DFT results

compound	space group	system	theory	remark	result	lab value
Ca5Ga4Sn	P4/mmm, tetragonal	-	r2SCAN	-	formation enthalpy -0.51 eV atom⁻¹	-
Ge	P43212	-1.5% biaxial strain in the (100) plane	LDA	-	atomic volume 19.7 Å³ per atom	unstrained Ge (P43212): volume 20.45 Å³/atom (diffraction)
SrMg2Ti2O7	P1, triclinic	Cm-type order, 67% pairs of dissimilar atoms	r2SCAN	-	theoretical band gap 0.75 eV	-
NbRu5Al4	P4/mmm, tetragonal	-	r2SCAN+SOC	doubtful: it includes the strain energy of another functional's geometry	formation enthalpy -0.69 eV atom⁻¹	-
Hf4NbN4	I4/m, tetragonal	-	PET-MAD-S 1.6 (machine-learned potential)	-	bulk modulus K 216 GPa	-
NaAg3HfS4	Imm2	-	r2SCAN	-	theoretical band gap 1.68 eV	-
EuPtAs2	Cmcm, orthorhombic	-	PET-OMat-S (machine-learned potential)	-	atomic volume 21.8 Å³ per atom	-
C13H6F3I2N	P212121	-	HSE06+D3	-	maximum first-shell bond length around iodine 2.095 Å	-